{"formula": "Si5C4Ge", "sg": "#82", "xc": "DFT-PBEsol", "lowest Γ-point phonon frequency excluding acoustic modes (imaginary reported as negative) [cm⁻¹]": 217.9, "directionally averaged lattice thermal conductivity κL at 300 K [W/mK]": 95.30, "in-plane (⊥ c) lattice thermal conductivity at 300 K [W/mK]": 94.19, "lattice thermal conductivity κL along c at 300 K [W/mK]": 97.50, "isotopically pure lattice thermal conductivity κ_pure at 300 K, averaged over x, y and z [W/mK]": 109.3}
{"formula": "Ti-Ni-Ag compound TiNiAg", "sg": "#107", "xc": "DFT-PBEsol", "lowest Γ-point phonon frequency excluding acoustic modes (imaginary reported as negative) [cm⁻¹]": 164.4}
{"formula": "ZnCd3Se4 (zinc cadmium selenide)", "sg": "#215", "xc": "DFT-PBEsol", "formation energy [eV atom⁻¹]": -0.59}
{"formula": "Al3CuPdNiZr3", "sg": "#174", "xc": "DFT-PBEsol", "c33 [GPa]": 173.9, "c44 [GPa]": 91.93, "Poisson's ratio (Hill)": 0.316, "isotropic aggregate VP [km/s]": 5.809, "polycrystalline transverse sound velocity [km/s]": 3.012, "Debye temperature from elastic constants [K]": 395.3}
{"formula": "Sr3CaO4 (strontium calcium oxide)", "sg": "#65", "xc": "DFT-r2SCAN", "remark": "doubtful", "average electron effective mass [m_e]": 0.54}
{"formula": "Mg2Zn2S3Se", "sg": "Pm", "case": "-1.6% uniaxial strain along [010]", "xc": "r²SCAN-L", "cell volume per atom [Å³ per atom]": 21.6}
{"formula": "Ba2LaTaO6 (barium lanthanum tantalum oxide)", "sg": "#12", "case": "under biaxial strain of -3% in the (001) plane", "xc": "r²SCAN+D3(BJ)", "lowest Γ-point phonon frequency excluding acoustic modes (imaginary reported as negative) [cm⁻¹]": 97.37, "mean electronic dielectric constant ε∞": 4.362, "n_avg (long-wavelength limit, mean over directions)": 2.089}
{"formula": "Zr-Co-Ni-Pd compound Zr8Co2NiPd", "sg": "#89", "xc": "AM05", "mean density of states in a window of roughly ±0.4 eV centred on EF [states/eV per atom]": 1.200}
{"formula": "HfTaMo2", "sg": "P4/mmm", "xc": "DFT-PBEsol", "remark": "without LO-TO splitting", "ω_max(Γ) [cm⁻¹]": 212}
{"formula": "YSnAs2", "sg": "P4/mmm", "xc": "OFR2", "remark": "doubtful", "mean density of states in a window of roughly ±0.4 eV centred on EF [states/eV per atom]": 0.329}
{"formula": "Na2BaSrSb2 (sodium barium strontium antimonide)", "sg": "#115", "xc": "HISS", "average electron effective mass [m_e]": 0.21}
{"formula": "Co-Fe compound Co2Fe3", "sg": "#12", "case": "+2.4% biaxial strain parallel to (001), zero out-of-plane strain", "xc": "N12", "mean density of states in a window of roughly ±0.2 eV centred on EF [states/eV per atom]": 0.882, "spin polarisation near the Fermi level [%]": -67.70, "largest atomic spin magnetic moment [μ_B]": 2.552, "energy relative to the unstrained structure [meV/atom]": 16.81, "avg. in-plane stress (+ = tension) [GPa]": 10.27}
{"formula": "CuNbO3 (copper niobium oxide)", "sg": "#12", "case": "under biaxial strain of -3% in the (100) plane", "xc": "DFT-HSE06", "calculated E_gap [eV]": 2.34, "expt.": "unstrained CuNbO3 (C2/m): band gap = 1.89 eV (powder, diffuse reflectance)"}
{"formula": "IrB4", "sg": "R-3m", "xc": "DFT-PBEsol", "lowest Γ-point phonon frequency excluding acoustic modes (imaginary reported as negative) [cm⁻¹]": 180.1}
{"formula": "PtB2O4", "sg": "C2/c", "xc": "DFT-r2SCAN", "cell volume per atom [Å³ per atom]": 9.0}
{"formula": "SnGe3C2", "sg": "#156", "xc": "DFT-HSE06", "mean density of states in a window of roughly ±0.2 eV centred on EF [states/eV per atom]": 0.101}
{"formula": "Ta-In compound Ta3In", "sg": "#123", "xc": "PET-MAD-S 1.6 (machine-learned potential)", "lowest Γ-point phonon frequency excluding acoustic modes (imaginary reported as negative) [cm⁻¹]": 109.8}
{"formula": "Sc3ZrO (scandium zirconium oxide)", "sg": "#221", "xc": "AM05", "mean density of states in a window of roughly ±0.2 eV centred on EF [states/eV per atom]": 1.436}
{"formula": "MnSTe", "sg": "#216", "xc": "HISS", "VRH shear modulus G [GPa]": 49.72, "VRH Young's modulus [GPa]": 123.4, "c11 [GPa]": 135.1, "c12 [GPa]": 51.60, "c44 [GPa]": 55.87, "Poisson's ratio (Hill)": 0.241}
{"formula": "wurtzite beryllium sulphide", "sg": "#186", "case": "under 1.5 GPa", "xc": "DFT-HSE06", "calculated lowest direct bandgap [eV]": 6.279}
{"formula": "monoclinic WO3", "sg": "P21/c", "xc": "DFT-HSE06", "remark": "doubtful: this method may have relaxed the cell to another structure than the given one", "lowest Γ-point phonon frequency excluding acoustic modes (imaginary reported as negative) [cm⁻¹]": 37.00}
{"formula": "AgBaSeF", "sg": "#129", "xc": "DFT-HSE06", "cell volume per atom [Å³ per atom]": 22.6}
{"formula": "AgCdAlSe3", "sg": "Cm", "xc": "PET-OMat-S (machine-learned potential)", "formation energy [eV atom⁻¹]": -0.60}
{"formula": "LiGaC", "sg": "F-43m", "xc": "TM", "harmonic mean of the directional hole effective masses [m_e]": 0.279}
{"formula": "Sc2PBi", "sg": "#194", "case": "under biaxial strain of +1% in the (11-20) plane", "xc": "DFT-PBEsol", "mean density of states in a window of roughly ±0.2 eV centred on EF [states/eV per atom]": 0.655, "energy relative to the unstrained structure [meV/atom]": 0.545, "avg. in-plane stress (+ = tension) [GPa]": 0.553}
{"formula": "HZO (HfZrO4)", "sg": "#7", "xc": "AM05", "cell volume per atom [Å³ per atom]": 11.1}
{"formula": "Ba-Mg-Au compound BaMgAu", "sg": "#129", "xc": "r²SCAN+rVV10+SOC", "remark": "doubtful: it relaxed to a cell whose proportions differ from the given one's by over 8%", "cell volume per atom [Å³ per atom]": 28.8}
{"formula": "NaIn2Br3 (sodium indium bromide)", "sg": "#71", "xc": "BLYP", "bulk modulus B0 [GPa]": 14}
{"formula": "SrZnInAl2", "sg": "Imm2", "xc": "DFT-HSE06", "mean density of states in a window of roughly ±0.2 eV centred on EF [states/eV per atom]": 0.183}
{"formula": "Ag2CrO2", "sg": "P-3m1", "xc": "BLYP", "mean density of states in a window of roughly ±0.2 eV centred on EF [states/eV per atom]": 0.464, "spin polarisation near the Fermi level [%]": 87.13, "largest atomic spin magnetic moment [μ_B]": 2.615}
{"formula": "AcRhH6 (actinium rhodium hydride)", "sg": "#166", "case": "-3% biaxial strain parallel to (0001), zero out-of-plane strain", "xc": "PBEsol+SOC", "calculated lowest direct bandgap [eV]": 1.834}
{"formula": "Mg6La4AgAu", "sg": "Fmm2", "xc": "AM05", "formation energy [eV atom⁻¹]": -0.19}